First-principles data

[r²SCANh] SrFe2As2 (space group I4/mmm): calculated smallest valence-to-conduction band separation at the same k-point = 0.60 eV
[BLYP] CaI2 (space group P-3m1) (remark: it relaxed far from the starting structure): a = 4.660 Å, unit-cell parameter c = 11.855 Å; vs expt.: a = 4.48 Å (CdI2 type)
[QSGW] beta-Ga2O3 (space group C2/m), on the r2SCAN structure: calculated smallest valence-to-conduction band separation at the same k-point = 6.37 eV; vs expt.: smallest direct gap = 4.9 eV (β, ARPES)
[MS2] Na2Ga2GeS6 (space group Fdd2, #43): a = 12.571 Å, lattice constant b = 22.616 Å, unit-cell parameter c = 7.324 Å; vs expt.: a = 12.405, b = 22.73, c = 7.274 Å (293 K, diffraction, on the paper's own axes)